Simulation summary

Calculations on a neutral C vacancy in 2H-CSi in P6₃mc (36 atoms per supercell) with DFT (LDA) yield a calculated maximum gap around the Fermi energy of 1.431 eV and a calculated highest occupied to lowest unoccupied eigenvalue gap of 0.000 eV. Experimentally, undoped CSi (2H, P63mc) has a band gap of 3.2 eV.
With DFT-PBE, we obtain for a (110)-oriented cubic GaN surface (9.5 Å thin film) a calculated E_g of 1.69 eV. Experimentally, bulk GaN (cubic, F-43m) has a band gap of 3.3 eV.
With HSEsol, we obtain for an ultrathin sheet of C₃Si₅ a valence band maximum below the vacuum level of 5.17 eV.
With HSE06@PBE, we obtain for GaInN₂ in P3m1 a calculated E_g of 1.33 eV. Measurements on In0.5Ga0.5N (alloy, wurtzite, P63mc) find a band gap of 1.75 eV (film, 295 K, optical absorption).
With DFT-PBE, we obtain for a (112̄0)-cut slab of F₄KY (film thickness ~8 Å, plane indexed on the ordered lattice, Rb replacing the outermost K atoms) a mean nearest-neighbour distance of 2.275 Å, a z_max − z_min of the atomic positions of 6.710 Å and a d_NN between a substituted site and the rest of the film of 2.816 Å.
With DFT-PBEsol, we obtain for an ultrathin sheet of PtS₂Se₂Zr a calculated maximum gap around the Fermi energy of 0.702 eV and a calculated highest occupied to lowest unoccupied eigenvalue gap of 0.702 eV.
Calculations on NbSe₄Y in P2/m with optB88-vdW yield a DOS near E_F (about ±0.2 eV) of 0.183 states/eV per atom.
With DFT-PBEsol, we obtain for a (110)-cut slab of In (film thickness ~15 Å) a workfunction of 3.94 eV.